First-principles data

1. defect chalcopyrite CdGa2Se4, +1% biaxial strain in the (110) plane: DFT-PBEsol volume 25.6 Å³/atom; vs measured: unstrained CdGa2Se4 (I-4): volume = 25.28 Å³/atom (diffraction)
2. rock-salt ScSb (Fm-3m): DFT-PBE volume 25.6 Å³/atom; vs measured: volume = 25.05 Å³/atom (diffraction)
3. K4Br3Cl (Pm-3m): PET-OMAD-S (machine-learned potential) volume 34.0 Å³/atom
4. Ga3AlAs3Sb (Cm): GFN1-xTB (tight binding) volume 24.5 Å³/atom
5. Hf4CN3 (R-3m): DFT-PBEsol volume 11.6 Å³/atom
6. TaNb3As2P2 (Pmm2), -1.2% uniaxial strain along [001]: DFT-PBEsol volume 16.2 Å³/atom
7. layered hexagonal AlN (P63/mmc), at 10 GPa: DFT-PBEsol volume 9.3 Å³/atom; vs measured: AlN (P63mc) at ambient pressure: volume = 10.43 Å³/atom (diffraction)
8. SnGeSi2O8 (P2/m): SevenNet-0 (machine-learned potential) volume 9.6 Å³/atom
9. alpha-GeTe: r2SCAN+rVV10 volume 27.2 Å³/atom; vs measured: GeTe (Fm-3m): volume = 27.16 Å³/atom (diffraction)
10. cubic Si3N4: WC volume 8.3 Å³/atom; vs measured: Si3N4 (P63/m): volume = 10.39 Å³/atom (200 K, diffraction)
11. Co (Fm-3m), +1.5% uniaxial strain along [111]: DFT (LDA) volume 10.1 Å³/atom; vs measured: unstrained Co (Fm-3m): volume = 11.13 Å³/atom (diffraction)
12. cubic antiperovskite Na3OI, -2.4% biaxial strain in the (001) plane: SevenNet-0 (machine-learned potential) volume 20.5 Å³/atom
13. ZrPt3Si3Ge (Pm), at 12 GPa: MACE-MPA-0 (machine-learned potential) volume 15.1 Å³/atom
14. arsenopyrite-type CoSb2, -2.4% uniaxial strain along [100]: DFT-PBEsol volume 19.4 Å³/atom
15. YScGaN3 (P3m1): DFT-PBE volume 11.9 Å³/atom
16. NiAs-type NiSb, -2% uniaxial strain along [0001]: DFT-PBEsol volume 16.7 Å³/atom; vs measured: unstrained NiSb (P63/mmc): volume = 17.28 Å³/atom (diffraction)
17. Sn4Ge4SeTe7 (Cm): DFT (r2SCAN) volume 30.3 Å³/atom
18. PtNi (P-3m1): DFT-PBEsol volume 13.1 Å³/atom
19. ZrNiSi2 (Pmm2): DFT-PBEsol volume 14.8 Å³/atom
20. Cr4CN3 (Pmmm): DFT-PBEsol volume 8.3 Å³/atom
21. spinel MgRh2O4: DFT-PBEsol volume 11.1 Å³/atom; vs measured: volume = 11.08 Å³/atom (diffraction)
22. AlInGa2O6 (Cm): DFT-PBE volume 11.7 Å³/atom
23. Ag2AlBC2 (P-6m2), at 2 GPa: PET-OMat-S (machine-learned potential) volume 12.1 Å³/atom
24. BaMnSb2 (I4/mmm), +1.5% uniaxial strain along [110]: DFT-PBEsol volume 28.9 Å³/atom; vs measured: unstrained BaMnSb2 (I4/mmm): volume = 31.22 Å³/atom (diffraction)